[r2SCAN] NaAg₂CuTe₂ (R3m, No. 160): mean atomic volume = 24.3 Å³ per atom
[r²SCAN+rVV10] HgCd₄Te₅ (I4̄, No. 82): ρ = 6.18 g/cc, formation energy with respect to competing phases = 3 meV atom⁻¹, crystal binding energy relative to isolated atoms = 2.30 eV/atom
[an optimally tuned hybrid (PBE-based, with a spin-orbit correction)] antimonselite (antimony selenide): excess of the minimum direct energy gap over Eg as predicted by the optimally tuned hybrid = 0.04 eV
[r2SCAN] HfSe₂S (P2₁/m, No. 11), (102) surface: surface energy γ = 0.13 J/m^2
[revTPSS] Ho3Co4Ga4 (Immm): ΔHf = -0.42 eV/atom
[r²SCANh] Ti₇GeO₁₆ (P1, No. 1): ΔHf = -3.16 eV/atom
[r2SCAN] PrMg₂Ni₈Pd (R3̄m, No. 166): mean atomic volume = 13.9 Å³ per atom
[HISS] HfZr₃O₈ (P1̄, No. 2): band gap calculated with HISS = 6.12 eV, calculated Eg^dir − Eg (HISS) = 0.06 eV
[HSE06+D3] InGeTe₃ (R3̄, No. 148): net magnetization = 0.00 μ_B/atom
[HSE06+D3] BiAlSe3 (Ama2): mean atomic volume = 27.4 Å³ per atom
[RPBE] NaCl-type scandium monosulfide, compare: structure: volume calculated with the RPBE functional = 18.27 Å³ per atom, formation energy computed using the RPBE functional = -1.759 eV/atom [experiment: volume = 17.23 Å³/atom (diffraction), formation enthalpy = -413 kJ/mol (NaCl type, 298 K)]
[r2SCAN] BaNb₁₅N₂₀ (Cm, No. 8): net magnetization = 0.00 μ_B/atom
[HSE06] Ga₂Si₂O₇ (C2/c, No. 15): calculated band gap Eg = 5.94 eV
[r²SCAN+rVV10] BiInO2 (R-3m), (01-12) surface: workfunction = 3.86 eV
[r2SCAN] MnCoSi₂ (P2₁, No. 4), (100) surface: r2SCAN-calculated energy of nondissociative adsorption of H₂O = -0.69 eV
[RPBE] Nd3CuGa3 (C2/m), (20-1) surface: RPBE-calculated hydrogen adsorption energy ΔE_H* = -0.29 eV, ΔE_ads(CH₃) at the RPBE level = 0.66 eV, RPBE-calculated ΔE_ads(H) − ΔE_ads(CH₃) = -0.96 eV